Simulation summary

Compound  Symmetry  System  Theory  Result  measured
Cr<sub>6</sub>GaGe  Pm-3  -  r2SCAN meta-GGA  B<sub>0</sub> 84 GPa  -
body-centered cubic Zr  -  spin polarization neglected  r2SCAN meta-GGA  mean atomic volume 22.9 Å³ per atom  Zr (Im-3m): volume 23.72 Å³/atom (diffraction)
Ti2CoB2  P4/mbm  -  r2SCAN meta-GGA  E<sub>f</sub> -0.79 eV atom⁻¹  -
KMgAs  P4/nmm  -  GGA-PBE  ρ 2.79 g/cc; cohesive energy 2.47 eV atom⁻¹  -